Compound  Space group  System  Functional  Remark  Result  observed
SrZrO3  P4mm, #99  -  DFT-PBE  -  computed lowest direct band-gap energy E_dir 3.685 eV  -
Nb3CrN4  Imm2  -0.5% biaxial strain in the (010) plane  DFT-PBEsol  -  total density of states (TDOS) at EF 0.369 states/eV per atom; strain-induced change in total energy 1.144 meV atom⁻¹; average of the two in-plane principal stresses (tension taken as positive) -3.683 GPa  -
SiGe  P21/m  -2% biaxial strain in the (001) plane  DFT-PBEsol  -  lowest zone-center optical phonon frequency (negative if imaginary) 75.86 cm⁻¹  -
Rb4Au7Sn2  R-3m, #166  under biaxial strain of +2.25% in the (11-20) plane  WC  -  electronic DOS in a window of about ±0.4 eV centered on the Fermi energy 0.228 states/eV per atom; strain-induced change in total energy 3.562 meV atom⁻¹; average of the two in-plane principal stresses (tension taken as positive) 0.908 GPa  -
rhombohedral Sb2Se3  R-3m  -  PBE+D2  -  volume per atom 26.9 Å^3/atom  Sb2Se3 (Pnma): volume = 27.09 Å³/atom (diffraction)
Fe3Rh  Fm-3m, #225  in the Fe3Al lattice  DFT-PBE  -  computed electronic band gap 0.00 eV  -
V2H  I41/amd, #141  under biaxial strain of +1% in the (100) plane  DFT-PBE  -  volume per atom 9.8 Å^3/atom  -
Ga2SeTe2  -  atomically thin sheet  DFT-r2SCAN  -  electronic DOS in a window of about ±0.2 eV centered on the Fermi energy 0.332 states/eV per atom  -
GaInNAs  R3m  at 2 GPa  PBE+rVV10L  -  computed electronic band gap 0.00 eV  -
ZnPtO3  Cmcm, #63  P = 4 GPa  RPBE  -  computed electronic band gap 1.22 eV  -
In2GaScN4  Pm  -  DFT (LDA)  -  CBM effective mass 0.16 mₑ  -
ordered W0.8Mo0.2  C2/m, #12  under biaxial strain of +2.4% in the (100) plane  EAM (force field)  -  volume per atom 16.3 Å^3/atom  -
AlN  P-6m2  -  HSEsol  -  computed lowest direct band-gap energy E_dir 2.726 eV  AlN (F-43m): smallest direct gap = 5.93 eV (film, spectroscopic ellipsometry)
Fe2CoNi2  I4mm, #107  under uniaxial strain of -3.6% in the [001] direction, other dimensions fixed  DFT-PBEsol  -  electronic DOS in a window of about ±0.2 eV centered on the Fermi energy 1.137 states/eV per atom; DOS spin polarization near EF -37.67 %; maximum spin magnetic moment on a single atom 2.242 Bohr magnetons; strain-induced change in total energy 14.43 meV atom⁻¹; uniaxial stress (+ tensile, − compressive) -11.59 GPa  -
Ru  Fm-3m  -  DFT (LDA)  -  total density of states (TDOS) at EF 1.050 states/eV per atom; avg. Fermi velocity vF 6.943 10⁵ m/s  -
Ti2VMn2Zn3  Amm2, #38  under biaxial strain of +3% in the (001) plane, other dimensions fixed  DFT-PBEsol  doubtful  electronic DOS in a window of about ±0.2 eV centered on the Fermi energy 0.791 states/eV per atom; DOS spin polarization near EF 11.18 %; maximum spin magnetic moment on a single atom 2.555 Bohr magnetons; strain-induced change in total energy 17.67 meV atom⁻¹; average of the two in-plane principal stresses (tension taken as positive) 6.665 GPa  -